Within PBEsol, a (112̄0)-oriented surface of rhombohedral IrRuSi₄ (space group R3̄m) (3.8 Å film) is found to have a theoretical band gap of 0.00 eV.
The (11-20) surface of HgZnSSe (space group P3m1) (4.0 Å film) was studied in rSCAN, where its theoretical minimum direct energy gap equals 2.196 eV.
A sheet of Zr2SeS3 was studied in GFN1-xTB (tight binding), where its electron effective mass equals 1.57 m₀.
A 2D form of rhombohedral ZnSnTe₂ (space group R3m) (1 layer) was studied in rev-vdW-DF2, where its hole effective mass (harmonic mean over directions) equals 0.181 m₀.
Within PBEsol, ε-tantalum(III) nitride (space group P6̄2m) is found to have a formation energy of -1.37 eV/atom. In experiments on TaN (hexagonal), the formation enthalpy is -251 kJ/mol (298 K).
Within PBE+D3(BJ), a (010)-oriented surface of monoclinic caustic soda (space group P2₁/m) (6.7 Å film) is found to have a valence band maximum below the vacuum level of 4.14 eV.
hexagonal NbTaC₂ (space group P6̄m2) was studied in TPSS, where its average DOS within approximately ±0.4 eV of the Fermi level equals 0.420 states/eV per atom.
Within PBEsol, a (112̄0)-oriented surface of rhombohedral Al₂NP (space group R3m) (6.9 Å film) is found to have a conduction band minimum below the vacuum level of 4.01 eV.
A (101̄0)-oriented surface of rhombohedral NiCoSi₄ (space group R3̄m) (6.5 Å film) was studied in PBEsol, where its mean NN distance equals 2.270 angstrom, its slab thickness between the outermost nuclei equals 5.416 angstrom and its shortest nearest-neighbor distance equals 2.227 angstrom.
A Ti_Zr (q = 0) center in tetragonal zirconium titanate (space group I4̄m2) (under +1.6% of biaxial strain in the (001) plane, 30-atom cell, from the pure elements) was studied in MACE-MPA-0+D3(BJ) (machine-learned potential), where its formation enthalpy equals 0.94 eV.
A vanadium dopant on a molybdenum site in a sheet of MoWS₂Te₂ (under +2.4% of biaxial strain in its plane, 16.7% V) was studied in PBEsol, where its net magnetic moment of the simulation cell (spin only) equals 0.988 μB and its largest single-site spin moment (m_max) equals 0.360 μB.
fergusonite yttrium orthoniobate was studied in PBEsol, where its lattice parameter a equals 6.996 angstrom, its cell length b equals 10.91 angstrom, its c equals 5.057 angstrom and its β (conventional cell) equals 131.3 °. In the lab, it shows a = 7.645, b = 10.999, c = 5.317 Å (structure refinement by Weitzel & Schröcke, on the paper's own axes).
An Al_Cu (q = 0) center in tetragonal Al₃Cu (space group P4/mmm) (32-atom cell, Cu-rich) was studied in PBE, where its formation enthalpy equals 0.71 eV.
A neutral Nb vacancy (site 1 of 2) in TiNb2TaC4 (space group P2/m) (32-atom cell, from the pure elements) was studied in r2SCAN, where its formation enthalpy equals 5.18 eV.
The (001) surface of IrCo (space group C2/m) (17.3 Å film) was studied in RPBE, where its workfunction equals 4.42 eV.
Within PBE, Au substituting for Cu in theta-Al2Cu (space group I4/mcm) (1 in 8) (remark: doubtful: it includes the strain energy of another functional's geometry) is found to have an energy of substitution of -0.13 eV.
trigonal Ga₂InScO₆ (space group P3̄m1) was studied in PBEsol, where its mean atomic volume equals 11.2 Å³/atom.
Within PBE, a Va_Ba (q = 0) center (next to 4 Al, 8 Ba and 3 Sb) in orthorhombic AlBa₂Sb (space group Amm2) (32-atom cell, from the pure elements) is found to have a formation enthalpy of 1.97 eV.
Within r2SCAN, a (100)-oriented surface of tetragonal CuLaSrO₄ (space group I4mm) (5.7 Å film) (remark: doubtful: it includes the strain energy of another functional's geometry) is found to have a surface energy γ of 1.24 J/m².
orthorhombic AlGaAsSb (space group Pmm2) was studied in GW (G₀W₀@PBE), where its theoretical band gap equals 0.61 eV.
A 2D form of 1T-titanium(IV) selenide (2 layers) was studied in rev-vdW-DF2 (remark: doubtful), where its workfunction equals 5.53 eV.
Within PW91, a (111)-oriented surface of cubic elemental iron (space group Fm3̄m) (17.7 Å film) (remark: doubtful) is found to have an average DOS within approximately ±0.2 eV of the Fermi level of 1.789 states/eV per atom.
orthorhombic InZnMg₂ (space group Imm2) was studied in PBE, where its mean atomic volume equals 21.5 Å³/atom.
Within PBEsol, a (112̄0)-oriented surface of trigonal SnGe₃ (space group P3m1) (4.2 Å film, hydrogen-capped) is found to have a theoretical band gap of 2.49 eV.
Within RPBE+D3, a (0001)-oriented surface of trigonal tellurium (6.0 Å film) (remark: doubtful: it includes the strain energy of another functional's geometry) is found to have a surface energy γ of 0.32 J/m².
Within PBEsol, a (100)-oriented surface of orthorhombic PdPtGeSi (space group Pmn2₁) (7.1 Å film) is found to have a surface energy γ of 1.53 J/m².
A (111) film of ThTl3 (about 11 Å thick, with La for the outermost Th) was studied in r2SCAN+SOC (remark: doubtful), where its average DOS within approximately ±0.2 eV of the Fermi level equals 0.617 states/eV per atom.
A P_O center in tetragonal HfZn₂O₄ (space group I4₁/amd) (1 in 16) was studied in r2SCAN (remark: doubtful), where its theoretical maximum bandgap in the neighbourhood of the Fermi energy equals 1.507 eV.
Within PBEsol, a thin film exposing the (111) face of disilver oxide (about 11 Å thick, with S for the outermost O) is found to have a mean NN distance of 2.082 angstrom, a geometric thickness (center to center of the outermost atoms) of 10.72 angstrom and a substituent–host NN distance in the slab of 2.298 angstrom.
A neutral P vacancy (site 5 of 6) in In3Ga2AlP6 (space group P3m1) (36-atom cell) was studied in r2SCAN (remark: doubtful: two programs disagree under PBEsol), where its net magnetic moment of the simulation cell (spin only) equals 1 μB.
hcp In (space group P63/mmc) was studied in PBE, where its average DOS within approximately ±0.4 eV of the Fermi level equals 0.488 states/eV per atom.
Within PBE+D3(BJ), a Br_S center (site 5 of 6) in monoclinic MoW₃S₆Se₂ (space group Pm) (1 in 12) is found to have an energy of substitution of 1.63 eV.